1. KSnF3 (space group R-3, #148): N12 calculated widest band gap in the vicinity of the Fermi level 4.189 eV, calculated energy gap between occupied and unoccupied states 4.189 eV
2. Cu2MoSe4 (space group P-42m, #111), freestanding sheet, 1-layer slab: r2SCAN+rVV10 E_vac − E_VBM 5.4 eV
3. NiWO4 (space group C2/m, #12): hybrid DFT (HSE06) calculated widest band gap in the vicinity of the Fermi level 4.617 eV, calculated energy gap between occupied and unoccupied states 4.617 eV, highest spin moment of any atom 1.732 μ_B [measured: NiWO4 (P2/c): ordered moment = 2.25 μB (for Ni, by neutron diffraction, on a single crystal); NiWO4 (wolframite, P2/c): band gap = 2.97 eV]
4. MgTiPt6 (space group P4/mmm), Nb substituting for Ti, 1 in 4: DFT (r2SCAN) a 3.932 Å, unit-cell parameter c 7.837 Å, mean distance between the dopant and its 12 nearest neighbours 2.765 Å, relative change in volume per atom 0.571 %
5. PdTl2Br2Cl4 (space group I4/mmm, #139), (101) surface plane, 11.3 Å thick film: r2SCAN+rVV10 CBM depth below vacuum 5.8 eV
6. Co5Cu (space group Pm): DFT (r2SCAN) a 2.477 Å, b-axis length 4.037 Å, unit-cell parameter c 6.598 Å, density 9.182 g cm⁻³, average nearest-neighbor distance 2.455 Å, average nearest-neighbor distance around Cu (CN = 12) 2.493 Å
7. Zr5Al2Sn (space group Fmmm, #69), Sc(Zr) (14-fold site), substitution level 1/20: hybrid DFT (HSE06) electronic DOS in a window of about ±0.4 eV centered on the Fermi energy 0.826 states/eV per atom
8. SnGeSi2O8 (space group P2, #3): RS-DDH calculated widest band gap in the vicinity of the Fermi level 5.989 eV, calculated energy gap between occupied and unoccupied states 5.989 eV
9. NiSe2, Br(Se) in a sheet, x_Br = 3.12%: DFT-PBEsol vertical height h between the lowest and highest atoms 2.890 Å, mean distance between the dopant and its 3 nearest neighbours 2.582 Å, per-atom area change ΔA/A_0 -0.581 %
10. CaCrP2O7 (space group P-1), neutral O vacancy (site 1 of 7), 44-atom cell: r2SCAN+rVV10 (remark: not the ground state) calculated widest band gap in the vicinity of the Fermi level 1.384 eV, calculated energy gap between occupied and unoccupied states 1.384 eV
11. Ca2Pt3Sb (space group R-3m, #166), neutral Ca(Sb), cell size N_atoms = 24: optB88-vdW electronic DOS in a window of about ±0.4 eV centered on the Fermi energy 0.498 states/eV per atom
12. AuCu4 (space group Immm): optB88-vdW electronic DOS in a window of about ±0.4 eV centered on the Fermi energy 0.292 states/eV per atom
13. MgNi6In5 (space group C2/m, #12), (100) surface plane, 6.5 Å thick film: hybrid DFT (HSE06) calculated E_g 0.0 eV
14. HfZrAsP (space group R3m, #160), (11-20) surface plane, 7.3 Å thick film: N12 electronic DOS in a window of about ±0.2 eV centered on the Fermi energy 0.396 states/eV per atom
15. Ga6NP2As3 (space group Pm, #6), O(N), substitution level 1/4: DFT (r2SCAN) a 6.630 Å, b-axis length 3.883 Å, unit-cell parameter c 9.332 Å, mean distance between the dopant and its 4 nearest neighbours 2.328 Å, relative change in volume per atom 1.379 %
16. In2GaTe2Se (space group Imm2, #44), (100) surface plane, 8.4 Å thick film: MS-PBEl work function Φ 4.5 eV
17. In5GaTe4Se2 (space group P3m1, #156), neutral V(Te) (site 4 of 4), cell size N_atoms = 36: DFT (LDA) electronic DOS in a window of about ±0.4 eV centered on the Fermi energy 0.373 states/eV per atom
18. Ti2Sn2SSe7 (space group Cm), sheet, 2 layers: rVV10 (remark: doubtful) work function Φ 5.9 eV
19. TlHfS2F (space group P21/m, #11), (010) surface plane, 7.3 Å thick film: DFT (LDA) calculated lowest direct band-gap energy E_dir 2.441 eV
20. BaCu2P4 (space group Fddd, #70), (010) surface plane, 7.5 Å thick film: HSE12s (remark: doubtful: it includes the strain energy of another functional's geometry) specific surface energy 0.7 J/m2
21. tetragonal LaVO4 (space group I41/amd), K substituting for V, 1 in 6: hybrid DFT (HSE06) (remark: doubtful) calculated widest band gap in the vicinity of the Fermi level 2.442 eV [measured: undoped LaVO4 (monoclinic monazite, P21/c): band gap = 3.5 eV (powder)]
22. BaCoS2O8 (space group C2/m, #12): TM reflectance R at λ = 589 nm 7.622 %, optical constant n at 589 nm 1.763, k (589 nm) 0.005, optical constant n at 193 nm 2.104, k (193 nm) 0.196
23. BaZnSeS (space group P2/m): MACE-MPA-0 (machine-learned potential) B_0 23 GPa
24. Sc3GeS2 (space group P-3m1, #164), (11-20) surface plane, 5.6 Å thick film: DFT (r2SCAN) average nearest-neighbor distance 2.586 Å, distance between the top and bottom atomic planes of the slab 4.360 Å, minimum distance between any two atoms 2.494 Å